In the lab, Ir (Fm-3m) shows a volume of 14.15 Å³/atom (diffraction). We ran PET-OMAD-S (machine-learned potential) on Ir and found that its cell volume per atom is 14 Å^3/atom.
We ran HSE06@PBE on Cd<sub>3</sub>ZnS<sub>2</sub>TeSe (No. 6) (1/1 superlattice) and found that its theoretical VBM–CBM gap is 1.3 eV.
We ran SevenNet-0 (machine-learned potential) on TiNbRu<sub>4</sub>Al<sub>2</sub> (No. 123) (1/1 superlattice) and found that its bulk modulus B<sub>0</sub> is 215 GPa.
Measurements on SnO (P4/nmm) find a volume of 18.13 Å³/atom (296 K, diffraction). When α-SnO (No. 129) is calculated with LDA, the cell volume per atom is 17 Å^3/atom.